Computed values

| Formula | Space group | Case | Method | Remark | Result | observed |
|---|---|---|---|---|---|---|
| TiMnAs | Pnma, orthorhombic | - | DFT-r2SCAN | - | bulk modulus 114 GPa | - |
| InMoO | P-1, triclinic | - | DFT-r2SCAN | - | density 7.43 g/cm³; energy above competing phases 73 meV/atom; cohesive energy 4.63 eV/atom; states at Fermi level 0.32 per eV per atom | - |
| Pt$_4$CuSb$_3$ | P6/mmm, hexagonal | - | r2SCAN+rVV10 | - | magnetic moment 0.00 μB/atom | - |
| Ca3N2 | I4/m | - | DFT-r2SCAN | - | magnetic moment 0.00 μB/atom | - |
| Sr$_3$LaWN$_5$ | P2$_1$/c, monoclinic | - | DFT-r2SCAN | - | volume 18.1 Å³/atom | - |
| C15 ZrCo2 | Fd-3m | - | DFT-r2SCAN | - | formation energy -0.21 eV/atom | formation enthalpy = -107 kJ/mol (298 K, direct synthesis calorimetry) |
| Sc$_2$GaN$_3$ | Imm2, orthorhombic | - | DFT-r2SCAN | - | formation energy -1.41 eV/atom | - |
| (201)-oriented Fe$_6$CoPt surface | Pm-3, cubic | - | DFT-r2SCAN | - | work function 4.42 eV | - |
| Mn2Al4Si5O18 | Cccm | - | r2SCAN+U | - | volume 13.8 Å³/atom | volume = 13.19 Å³/atom (diffraction) |
| Rb$_3$Li$_3$CdCoMnSe$_6$ | C2/m, monoclinic | - | r2SCAN+rVV10 | - | bulk modulus 28 GPa | - |
| CrRu$_4$Ga$_2$Al | R-3m, rhombohedral | - | DFT-r2SCAN | the magnetic order is undecided | largest atomic moment 2.43 μB; magnetisation 0.00 T; size of the spin polarisation at Fermi level 0.00 %; lead of parallel spins over the best other order 0.0 meV per magnetic atom | - |
| ordered CdSe$_{0.8}$S$_{0.2}$ | P3m1, trigonal | - | r2SCAN+rVV10 | - | formation energy -0.73 eV/atom | - |
| Na2MgPb | Cmcm | - | DFT-r2SCAN | - | magnetic moment 0.00 μB/atom | - |
| Zn2TeS | Cm | - | DFT-r2SCAN | - | bulk modulus 61 GPa | - |
| Ti2MoC3 | Pnma | - | DFT-r2SCAN | - | bulk modulus 285 GPa | - |
| K7Ti7SbTe13 | P1 | - | DFT-r2SCAN | - | volume 30.6 Å³/atom | - |
| Ca$_4$C$_3$ | Pc, monoclinic | - | DFT-r2SCAN | - | volume 22.3 Å³/atom | - |
| SrLa2CoO6 | P2/m | - | r2SCAN+U | - | largest atomic moment 2.19 μB; magnetisation 0.00 T; lead of parallel spins over the best other order -2 meV per magnetic atom | - |
| Ba$_3$IrO$_6$ | I4/m, tetragonal | - | DFT-r2SCAN | the magnetic order is undecided | largest atomic moment 1.16 μB; magnetisation 0.00 T; lead of parallel spins over the best other order -27 meV per magnetic atom | - |
| Zr$_4$CrCo$_3$As$_4$ | Pm, monoclinic | - | DFT-PBEsol | - | formation energy -0.89 eV/atom | - |
| MgFe$_2$Al$_2$GeV$_2$O$_{12}$ | R3, rhombohedral | - | r2SCAN+U | - | shear modulus 96 GPa; Young's modulus 251 GPa | - |
| Bi2InTe3 | I4/mmm | - | r2SCAN+rVV10 | - | formation energy -0.11 eV/atom | - |
| Ni2WO5 | P-1 | - | r2SCAN+U | - | density 7.52 g/cm³; energy above competing phases 55 meV/atom | - |
| Ba$_2$Sr$_3$Si$_7$ | P-62m, hexagonal | - | DFT-r2SCAN | - | magnetic moment 0.00 μB/atom | - |
| AgGaSiO$_5$ | P1, triclinic | - | DFT-r2SCAN | - | density 4.09 g/cm³; cohesive energy 4.81 eV/atom | - |
| carrollite (copper cobalt sulfide) | - | - | DFT-r2SCAN | - | formation energy -0.52 eV/atom | - |
| Co$_3$Ni$_4$Cu | R-3m, rhombohedral | - | DFT-r2SCAN | - | volume 10.7 Å³/atom | - |
| Cu$_3$VO$_3$ | P6$_3$/mmc, hexagonal | - | r2SCAN+U | the magnetic order is undecided | largest atomic moment 1.70 μB; magnetisation 0.29 T; size of the spin polarisation at Fermi level 63 %; lead of parallel spins over the best other order 1 meV per magnetic atom | - |
| Zn3Te2Se | Cc | - | derived from r2SCAN+rVV10 and from the RPA on formation and cohesion (on r2SCAN's orbitals) | - | heat of formation per volume by the RPA 4.23 kJ/cm³ | - |
| Fe$_9$(OH)$_{27}$·5H$_2$O | P1, triclinic | element: Fe | PBEsol+U+V | - | mean U by linear response 5.97 eV; mean V to the ligands by linear response 0.90 eV; d share of the valence-band top by PBEsol+U+V 17 % | - |
| SrCo$_2$P$_2$ | I4/mmm, tetragonal | - | DFT-PBEsol | - | formation energy -0.91 eV/atom | - |
| LaLuMgIn | F-43m | - | DFT-r2SCAN | - | volume 27.8 Å³/atom | - |